As measured, BeSe (F-43m) has a bulk modulus of 92.2 GPa. When wurtzite BeSe in P63mc is calculated with SevenNet-0 (machine-learned potential), the bulk modulus K is 68 GPa.
When Al2InYO6 in R32, #155 is calculated with PBE, the cell volume per atom is 10.4 Å³ per atom.
We ran PBEsol on SnZnN2 in R3m, #160 (on the lattice of ZnGeN2) and found that its calculated electronic band gap is 0.00 eV.
We ran rev-vdW-DF2 on η2-CuAl in C2/m, #12 (+1.2% biaxial strain in the (001) plane) and found that its near-Fermi-level density of states (DOS, window half-width ≈ 0.2 eV) is 0.202 states/eV per atom.
In the lab, Se (hexagonal, P3121) shows a bulk modulus of 9.1 GPa (298 K). We ran CHGNet 0.3.0 (machine-learned potential) on Se in Pm-3m, #221 and found that its bulk modulus K is 90 GPa.
When ZrSrO3 in Pm-3m, #221 (on the lattice of SrTiO3) is calculated with LAK (remark: without LO-TO splitting), the maximum zone-center phonon frequency (no LO-TO splitting) is 789 cm⁻¹.
When TaLiO3 (R3c) is measured, the shear modulus is 92.02 GPa (trigonal, 298 K, Hill average of measured adiabatic single-crystal elastic constants), the Young's modulus is 200 GPa (approximate value), the C11 is 229 GPa (trigonal, single crystal), the C12 is 47 GPa (single crystal, 298 K, constant field), the C13 is 83.41 GPa (296 K, ultrasonic velocities) and the C33 is 275.7 GPa (296 K, ultrasonic velocities). When LiNbO3-type TaLiO3 is calculated with PET-OMat-S (machine-learned potential), the Voigt–Reuss–Hill shear modulus is 85.22 GPa, the Hill Young's modulus EH is 207.7 GPa, the elastic stiffness constant C11 is 219.9 GPa, the elastic stiffness constant C12 is 47.76 GPa, the elastic stiffness constant C13 is 80.26 GPa and the elastic stiffness constant C33 is 262.1 GPa.
When ordered Hg0.25Zn0.75S0.5Se0.5 in Cm, #8 (-0.75% uniaxial strain along [100]) is calculated with HSE06@PBE, the calculated electronic band gap is 1.43 eV.
When CsCl-type AlRh is calculated with WC, the near-Fermi-level density of states (DOS, window half-width ≈ 0.2 eV) is 0.262 states/eV per atom and the average Fermi velocity is 5.212 10⁵ m/s.
When a two-dimensional crystal of AlInSTe2 is calculated with PW91, the near-Fermi-level density of states (DOS, window half-width ≈ 0.2 eV) is 0.287 states/eV per atom.
When ordered Sn0.5Si1.5GeC in Pm, #6 is calculated with PBE, the near-Fermi-level density of states (DOS, window half-width ≈ 0.2 eV) is 0.258 states/eV per atom.
We ran LDA on PtCrTe4 in P2/m, #10 (at 8 GPa) and found that its near-Fermi-level density of states (DOS, window half-width ≈ 0.2 eV) is 0.375 states/eV per atom, its spin polarization near the Fermi level is 14.95 % and its maximum local spin moment is 2.589 Bohr magnetons.
When 6H-SiC in P6_3mc, #186 is calculated with r2SCAN+D3(BJ) (remark: doubtful: it includes the strain energy of another functional's geometry), the ΔE (vs. P63/mmc phase) is -585.6 meV atom⁻¹.
When Ga3Se2S in Cm, #8 is calculated with HSE06@PBE, the calculated lowest direct bandgap is 1.806 eV.
When GeSSe in P3m1, #156 is calculated with PBE+D3(BJ) (remark: without LO-TO splitting), the maximum zone-center phonon frequency (no LO-TO splitting) is 353 cm⁻¹.
We ran r2SCAN on brannerite-type V2ZnO6 (at 6 GPa) and found that its largest O–ligand distance in the first coordination shell is 1.830 Å and its (V − V0)/V0 is -5.255 %.
We ran GFN1-xTB (tight binding) on Ga6N5P in P3m1, #156 and found that its elastic stiffness constant C44 is 33.17 GPa.
We ran PET-OMat-S (machine-learned potential) on ordered In0.25Al0.75N in Pm, #6 (+4.5% biaxial strain in the (001) plane, other dimensions held) and found that its ΔE vs. the undeformed cell is 54.86 meV atom⁻¹ and its average in-plane stress (tensile positive) is 15.01 GPa.
When Ag2Li in P2/m, #10 (+1.5% uniaxial strain along [010], other dimensions held) is calculated with PBE, the near-Fermi-level density of states (DOS, window half-width ≈ 0.2 eV) is 0.256 states/eV per atom.
We ran r2SCAN on TiSiO4 in C2, #5 (at 4 GPa) and found that its calculated electronic band gap is 4.49 eV.
When Al2YSc3N6 in Cm, #8 is calculated with r2SCAN, the avg. NN distance at the Y site (4 neighbors) is 2.270 Å.
When VO2 (P42/mnm) is measured, the volume is 9.77 Å³/atom (diffraction). When rutile VO2 in P4_2/mnm, #136 (spins alternating (110) planes) is calculated with WC, the cell volume per atom is 9.7 Å³ per atom.
When ordered W0.75Mo0.25Si2 in C2/m, #12 (+1.5% uniaxial strain along [010], other dimensions held) is calculated with MACE-MPA-0 (machine-learned potential), the ΔE vs. the undeformed cell is 5.033 meV atom⁻¹ and the stress along the uniaxial loading direction (positive for tension) is 7.852 GPa.
When Ba3Si2 in P4_32_12, #96 is calculated with PBEsol, the bulk modulus K is 34 GPa.
We ran MACE-MPA-0 (machine-learned potential) on HfV2N3 in I4/mmm and found that its cell volume per atom is 10.1 Å³ per atom.
When cubic perovskite CaCsF3 (+1.12% shear strain between [110] and [001]) is calculated with SevenNet-0 (machine-learned potential), the ΔE vs. the undeformed cell is 0.174 meV atom⁻¹ and the tangential stress is 0.259 GPa.
When Al2LaGe2 in P-3m1, #164 (-1.5% biaxial strain in the (0001) plane) is calculated with PBE, the near-Fermi-level density of states (DOS, window half-width ≈ 0.2 eV) is 0.381 states/eV per atom, the ΔE vs. the undeformed cell is 3.330 meV atom⁻¹ and the average in-plane stress (tensile positive) is -1.555 GPa.
Experiment gives unstrained ZnS (phase not stated) a hole mass of 0.58 m_e. We ran PBEsol+U on 4H-ZnS (-0.75% biaxial strain in the (0001) plane) and found that its directional harmonic mean hole mass ⟨1/mh*⟩⁻¹ is 0.435 mₑ.
When MgGaInO4 in R3m, #160 (+1% uniaxial strain along [0001], other dimensions held) is calculated with PBEsol, the calculated lowest direct bandgap is 2.138 eV.
When ordered In0.5Ga0.5N in Pmn2_1, #31 (+2% biaxial strain in the (001) plane) is calculated with PET-OMat-S (machine-learned potential), the cell volume per atom is 14.2 Å³ per atom.
When unstrained FeF2 (P42/mnm) is measured, the ordered moment is 4 μB (for Fe, 23 K). We ran WC on rutile-type FeF2 (-1% biaxial strain in the (001) plane) and found that its maximum local spin moment is 3.762 Bohr magnetons.
We ran rev-vdW-DF2 on W4S3Se4Te in Cm and found that its formation energy is -0.63 eV/atom.